First-principles data

Calculations on SnIn2CaN4 (Pmn21) (gap: HSE06, wavelength: 193, period: 100, width: 30, height: 150) with r2SCAN with the gap of HSE06, with independent particles yield a film's refractive index n at 193 nm of 2.27 and a film's extinction coefficient k at 193 nm of 1.18.

Calculations on Sn3AgPt2Zr2Sc (Imm2) with HSEsol yield a formation energy of -0.97 eV per atom.

Calculations on beta-SeO2 with r2SCAN+rVV10 yield a volume of 13.9 Å³ per atom. In experiments on SeO2 (P42/mbc), the volume is 14.58 Å³/atom (139 K, diffraction).

With r2SCAN with the coupling to phonons, we obtain for Hf4S (P2/c) a Sommerfeld coefficient γ in r2SCAN of 9.42 mJ/(mol K²).

Calculations on PHF4 (Fmm2) with r2SCAN+rVV10 yield a volume of 12.0 Å³ per atom.

Calculations on LaGaGeO5 (P-1) with AMSET (on r2SCAN's bands) yield a mobility of electrons in the photodiode of 50.8 cm²/(V s) and a mobility of holes in the photodiode of 1.3 cm²/(V s).

With DFT-PBEsol, we obtain for MgLa5 (P4/mmm) a volume of 32.5 Å³ per atom.

Calculations on ordered Mg0.25Zn0.75Se (P-43m) with DFT-r2SCAN yield a shear modulus of 26 GPa and a Young's modulus of 67 GPa.

With DFT-r2SCAN, we obtain for AlYCs2O4 (Pca21) a magnetic moment of 0.00 μB per atom.

With HSE06 with spin-orbit coupling where it matters, at 300 K, we obtain for 24R-SiC (R3m) a density-of-states mass of the holes in HSE06 of 2.08 mₑ.

With r2SCAN+rVV10, we obtain for IrTeSe (Pnma) a magnetic moment of 0.00 μB per atom.

With r2SCAN+rVV10, we obtain for DySb3Se6 (P21/m) a density of 6.19 g/cm³.

With DFT-r2SCAN, we obtain for La2MgHfO6 (P21/c) (temperature: 300) a lattice thermal conductivity in its best direction at 300 K by the Boltzmann equation in r2SCAN of 4.33 W/(m K), a mean lattice thermal conductivity with one isotope of each element at 300 K by the Boltzmann equation in r2SCAN of 4.02 W/(m K), a share of the heat-carrying phonons' scattering that is by four-phonon collisions at 300 K by the Boltzmann equation in r2SCAN of 5.3 %, a free path beyond which half of the heat is carried at 300 K by the Boltzmann equation in r2SCAN of 58.9 nm, a lattice thermal conductivity along a at 300 K by the Boltzmann equation in r2SCAN of 4.30 W/(m K) and a lattice thermal conductivity along b at 300 K by the Boltzmann equation in r2SCAN of 3.59 W/(m K).

With DFT-r2SCAN, we obtain for AlNi3Te2 (P63/mmc) a phonon-limited resistivity at 300 K along the best direction of 16.20 μΩ cm, a ratio of the highest to the lowest resistivity by direction of 13.44, a phonon-limited resistivity at 77 K by Ziman's formula in r2SCAN of 3.85 μΩ cm, a rise of the phonon-limited resistivity with temperature at 300 K in r2SCAN of 0.360 % per K, a Drude lifetime of the electrons at 300 K in r2SCAN of 13.6 fs and a plasma energy in r2SCAN of 3.91 eV.

Calculations on WZr3C4 (R-3m) with DFT-r2SCAN yield a density of 8.56 g/cm³, an energy above competing phases of 69 meV/atom, a cohesive energy of 7.66 eV/atom and a states at Fermi level of 0.26 per eV per atom.

Calculations on RePN4 (I-4) with DFT-r2SCAN yield a magnetic moment of 0.00 μB per atom.

With DFT-r2SCAN, we obtain for K2LaAgB2O6 (P21/c) a volume of 14.7 Å³ per atom.

With DFT-r2SCAN, we obtain for the (100) surface of HgGe2O5 (C2/c) an ionization energy of 7.21 eV.

Calculations on Ho2CsTe3 (P63/mmc) with DFT-r2SCAN yield a volume of 35.1 Å³ per atom.

With r2SCAN+rVV10, we obtain for an O2NbF6(110) slab (Immm) (remark: perhaps lowered by a distortion) a surface energy of 0.17 J/m².

With DFT-r2SCAN, we obtain for NdOs2 (P63/mmc) a Fermi velocity of 3.26 10⁵ m/s.

With Boltzmann equation in r2SCAN+U, we obtain for Ni6PtO8 (Fm-3m) (temperature: 300) (remark: without scattering by spins) a mean lattice thermal conductivity in r2SCAN+U at 300 K of 17.2 W/(m K), a lattice thermal conductivity in its worst direction at 300 K by the Boltzmann equation in r2SCAN+U of 17.22 W/(m K) and a ratio of the best direction's lattice thermal conductivity to the worst's at 300 K by the Boltzmann equation in r2SCAN+U of 1.00.

With DFT-r2SCAN, we obtain for O1-NiO2 a volume of 10.2 Å³ per atom.

Calculations on Rb3C6F2 (R-3m) with DFT-r2SCAN yield a width of the clear window above the lowest plasmon of 1.27 eV, a width of the hyperbolic range of photon energy of 1.55 eV, a chroma C* of 80, a lightness L* of 66, a redness a* of 12 and a yellowness b* of 79.

Calculations on V2Zn3O8 (Cmce) (temperature: 300) with DFT-HSE06 yield a lattice thermal conductivity along c at 300 K by the Boltzmann equation in HSE06 of 2.97 W/(m K).

Calculations on Sr2Pb (Pnma) with DFT-r2SCAN yield a bulk modulus of 26 GPa.

Calculations on Li4ON2 (Imm2) with isotropic Eliashberg theory in r2SCAN yield a superconducting temperature by isotropic Eliashberg theory in r2SCAN of 0.0 K.

With DFT-r2SCAN, we obtain for Sr3BaCs4Sb3AsO12 (R3) a density of 4.46 g/cm³, an energy above competing phases of 81 meV/atom and a cohesive energy of 4.36 eV/atom.

With vdW-DF3-opt2, we obtain for SiTe2 (P63/mmc) a density of 5.98 g/cm³, an energy above competing phases of 235 meV/atom and a states at Fermi level of 0.57 per eV per atom. As measured, SiTe2 (CdI2 type, P-3m1) has a density of 4.39 g/cm³ (pycnometry).

Calculations on Sn2Cu2CaTe4 (I-4m2) with r2SCAN+rVV10 yield a volume of 28.3 Å³ per atom.

With DFT-r2SCAN, we obtain for Re7Ir (P-6m2) a density of 21.29 g/cm³, an energy above competing phases of 7 meV/atom, a cohesive energy of 7.60 eV/atom and a states at Fermi level of 0.69 per eV per atom.

With DFT-r2SCAN, we obtain for KAgTa2Si4O14 (Pc) a formation energy of -2.82 eV per atom.